{"compound": "WS2", "system": "two-dimensional crystal, in-plane ε_xx = ε_yy = +1%", "method": "DFT (PBEsol)", "softest optical mode frequency at q = 0 (negative if unstable) [cm-1]": 292.5}
{"compound": "beta-Ga2O3", "method": "DFT (PBE)", "computed E_g [eV]": 2.3, "measured": "band gap = 4.8 eV"}
{"compound": "half-Heusler SnNiHf", "space_group": "#216", "method": "DFT (PBE)", "atomic volume [A^3/atom]": 19, "measured": "volume = 18.77 Å³/atom (diffraction)"}
{"compound": "wurtzite ZnTe", "space_group": "P63mc", "method": "PBEsol+D3", "computed E_g [eV]": 1.4, "measured": "ZnTe (P63mc): band gap = 2.3 eV (nanostructure, micro-photoluminescence of single nanowires at room temperature)"}
{"compound": "Mo3Nb", "space_group": "#65", "system": "+2% strain along the [010] axis, no transverse cell relaxation", "method": "DFT (PBEsol)", "electronic DOS in a window of about ±0.2 eV centered on the Fermi energy [states/eV per atom]": 0.513, "⟨v_F⟩ [10⁵ m/s]": 7.086, "elastic strain energy [meV atom⁻¹]": 7.203, "uniaxial stress σ (positive in tension) [GPa]": 7.376}
{"compound": "VNbC2", "space_group": "P-6m2", "system": "-3% biaxial strain in the (0001) plane, other dimensions held", "method": "PET-OMat-S (machine-learned potential)", "remark": "without LO-TO splitting", "maximum zone-center phonon frequency (no LO-TO splitting) [cm-1]": 706}
{"compound": "HfGeSi2O8", "space_group": "#156", "method": "r2SCAN meta-GGA", "conduction-band effective mass [m0]": 0.62}
{"compound": "NbTiPb2O6", "space_group": "#38", "method": "revPBE", "electronic DOS in a window of about ±0.2 eV centered on the Fermi energy [states/eV per atom]": 0.274}
{"compound": "GaInSeTe", "space_group": "#187", "method": "PBE+D3(BJ)", "remark": "doubtful", "shear modulus (VRH average) [GPa]": 14.86, "Hill Young's modulus E_H [GPa]": 37.88, "elastic tensor component C11 [GPa]": 65.16, "elastic tensor component C12 [GPa]": 20.86, "elastic tensor component C13 [GPa]": 14.27, "elastic tensor component C33 [GPa]": 35.55}
{"compound": "MoNbN2Br2", "space_group": "#187", "method": "DFT (PBE)", "remark": "doubtful: it includes the strain energy of another functional's geometry", "formation enthalpy [eV atom⁻¹]": 0.1}
{"compound": "LuLiCs2Cl6", "space_group": "#166", "method": "DFT-LDA", "atomic volume [A^3/atom]": 26}
{"compound": "SnMgO3", "space_group": "#221", "method": "DFT (PBEsol)", "softest optical mode frequency at q = 0 (negative if unstable) [cm-1]": -250.0}
{"compound": "Ti2ZrHfSi4", "space_group": "#6", "system": "uniaxially strained by +1.5% along [010]", "method": "PET-OMAD-S (machine-learned potential)", "elastic strain energy [meV atom⁻¹]": 2.091, "uniaxial stress σ (positive in tension) [GPa]": 2.797}
{"compound": "Mg2AsCl", "space_group": "P3m1", "method": "PBE+D3(BJ)", "elastic tensor component C33 [GPa]": 95.04, "elastic tensor component C44 [GPa]": 10.08}
{"compound": "CuPt-ordered In2AsSb", "space_group": "#160", "method": "HSE03", "computed E_g [eV]": 0.0, "measured": "InAs0.50Sb0.50 (alloy, zinc blende, F-43m): band gap = 0.11 eV (film, 5 K, magneto-infrared transmission)"}
{"compound": "SnIn3Ag3Sb", "space_group": "#6", "method": "r2SCAN meta-GGA", "min. Sb–1NN distance [Å]": 2.826, "maximum distance from Sb to its first-shell neighbors [Å]": 2.985}
{"compound": "boehmite (HAlO2)", "space_group": "#36", "method": "PBE+D3(BJ)", "computed minimum direct energy gap [eV]": 5.475}
{"compound": "ZrHfCN", "space_group": "Cm", "system": "+3% biaxial strain in the (010) plane, other dimensions held", "method": "DFT (PBE)", "electronic DOS in a window of about ±0.2 eV centered on the Fermi energy [states/eV per atom]": 0.263, "elastic strain energy [meV atom⁻¹]": 38.61, "⟨σ_∥⟩ (tension positive) [GPa]": 15.74}
{"compound": "purple plague (Al2Au)", "space_group": "#225", "method": "PBE+D3(BJ)", "electronic DOS in a window of about ±0.2 eV centered on the Fermi energy [states/eV per atom]": 0.301, "⟨v_F⟩ [10⁵ m/s]": 10.95}
{"compound": "MoNi", "space_group": "#187", "method": "rev-vdW-DF2", "computed E_g [eV]": 0.0}
{"compound": "Ir3PdGeSi", "space_group": "#51", "system": "external pressure of 12 GPa", "method": "PET-OMAD-S (machine-learned potential)", "atomic volume [A^3/atom]": 13}
{"compound": "thortveitite-type Lu2Si2O7", "method": "r2SCAN+rVV10", "computed minimum direct energy gap [eV]": 5.225, "measured": "optical gap = 7.15 eV (10 K, exciton peak in synchrotron VUV luminescence excitation)"}
{"compound": "KThCuS3", "space_group": "Cmcm", "method": "DFT (PBEsol)", "remark": "without LO-TO splitting", "maximum zone-center phonon frequency (no LO-TO splitting) [cm-1]": 334}
{"compound": "MoHfS5", "space_group": "#107", "system": "external pressure of 1 GPa", "method": "MACE-MPA-0 (machine-learned potential)", "atomic volume [A^3/atom]": 35}
{"compound": "Zr2ScKO6", "space_group": "#121", "method": "SevenNet-0 (machine-learned potential)", "formation enthalpy [eV atom⁻¹]": -3.0}
{"compound": "ZnGeN2", "space_group": "#14", "method": "PET-OMat-S+D3(BJ) (machine-learned potential)", "energy difference ΔE with respect to the Pna21 phase [meV atom⁻¹]": 84.95}
{"compound": "Ni3Co4Mn", "space_group": "#115", "system": "uniaxially strained by -1% along [001]", "method": "DFT (PBE)", "mean transverse strain ε_trans [%]": 0.411}
{"compound": "MnNiSrAs2", "space_group": "#119", "method": "DFT (PBEsol)", "atomic volume [A^3/atom]": 19}
{"compound": "VMoP2I2", "space_group": "#187", "system": "external pressure of 0.5 GPa", "method": "HSEsol", "computed E_g [eV]": 0.0}
{"compound": "TiSi", "space_group": "Cmmm", "system": "+1.6% uniaxial strain along [001]", "method": "DFT (PBEsol)", "remark": "without LO-TO splitting", "maximum zone-center phonon frequency (no LO-TO splitting) [cm-1]": 353}
{"compound": "rutile MgF2", "space_group": "#136", "system": "(001) biaxial strain, ε = -3.6%", "method": "DFT (PBE)", "computed E_g [eV]": 7.2, "measured": "unstrained MgF2 (P42/mnm): band gap = 12.4 eV (reflectance)"}
{"compound": "Ni6PtFe", "space_group": "#123", "method": "LAK", "electronic DOS in a window of about ±0.2 eV centered on the Fermi energy [states/eV per atom]": 0.865, "spin polarization around the Fermi energy [%]": -68.33, "maximum local spin moment [μ_B]": 3.165}